## ordered Ga0.5In0.5As0.75Sb0.25 in Fmm2
r2SCAN results
calculated density: 5.493 g/cm3
average nearest-neighbor distance: 2.544 Å
a: 8.453 Å
b-axis lattice constant: 8.488 Å
lattice constant c: 12.06 Å
mean nearest-neighbour (NN) distance of indium for a coordination number of 4: 2.670 Å

## NbIrRhPt in Pmmm
HSE03 results
atomic volume: 14.8 A^3/atom

## TiMoSi2C4 in P3m1, at 4 GPa
vdW-DF2 results
electronic density of states near the Fermi level (within about 0.2 eV): 0.253 states/eV per atom

## AgGaTe2 in R3m
PBEsol results
heat of formation: -0.14 eV/atom
experiment: AgGaTe2 (I-42d): formation enthalpy = -119.6 kJ/mol (298 K, EMF)

## KNbO3 in P4mm, -3% uniaxial strain along [001]
optB88-vdW results
remark: doubtful
atomic volume: 12.8 A^3/atom
experiment: unstrained KNbO3 (P4mm): volume = 12.98 Å³/atom (diffraction)

## Mo2GaC MAX phase in P63/mmc, +2% uniaxial strain along [1-100]
PBEsol results
atomic volume: 13.1 A^3/atom

## MgLaZn in P-62m
PBEsol results
heat of formation: -0.24 eV/atom

## ZnScTlSSe3 in P1
PBEsol results
remark: doubtful
static dielectric constant ε0: 13.8

## TiNbSi3C5 in P3m1
SevenNet-0 (machine-learned potential) results
lowest Γ-point phonon frequency excluding acoustic modes (imaginary reported as negative): 73.01 cm⁻¹

## CaY3 in P-6m2
OFR2 results
atomic volume: 34.0 A^3/atom

## ordered GeS0.375Se0.125Te0.5 in R-3m
r2SCAN results
heat of formation: -0.04 eV/atom

## Pb3CdS2Se2 in R3m, -1.5% [11-20] uniaxial strain
HSE06 results
computed lowest direct bandgap: 1.017 eV
energy relative to the unstrained structure: 0.988 meV per atom
uniaxial stress (tension positive): -0.820 GPa

## K2PbHgCl6 in R3
vdW-DF2 results
harmonic average of the effective mass of holes over crystal directions: 1.137 m_e

## SrAgIn2Ge in I4mm
r2SCAN results
remark: without LO-TO splitting
maximum zone-center phonon frequency (no LO-TO splitting): 198 cm⁻¹

## HfO2 in P-3m1
HSE06+D3(BJ) results
computed E_gap: 6.12 eV
experiment: HfO2 (monoclinic, P21/c): band gap = 5.8 eV

## InPbTe in C2/m
r2SCAN+rVV10+SOC results
computed E_gap: 0.00 eV

## HfWMo2Se8 in C2
r2SCAN+rVV10 results
computed E_gap: 0.00 eV

## Sr2CaSnTe2Se2 in P2/m
PET-MAD-S 1.6 (machine-learned potential) results
compression modulus: 42 GPa

## Fe2Ni2In in R-3m
PBEsol+DMFT results
maximum dynamically screened moment of a d shell in the paramagnetic state: 2.423 μB
largest unscreened (instantaneous) d-shell local moment: 2.671 μB

## MgCo3Al2 in P4/mmm
HSE06 results
electronic density of states near the Fermi level (within about 0.2 eV): 0.211 states/eV per atom

## FeB-type TiSi in Pnma, (001) plane strained biaxially by +1%, remaining dimensions unchanged
PBEsol results
electrical resistivity at 300 K: 21.0 μΩ-cm
experiment: unstrained TiSi (Pnma): resistivity = 63 μΩ cm (298 K)

## SrGe2S3 in P-3m1
SCAN results
average electron effective mass: 0.26 m_e

## SrTe in P63/mmc
evGW@r2SCAN results
computed lowest direct bandgap: 3.991 eV
experiment: SrTe (Fm-3m): smallest direct gap = 3.6 eV (optical spectroscopy)

## Ti2FeH2 in I4/mmm
LDA results
atomic volume: 8.9 A^3/atom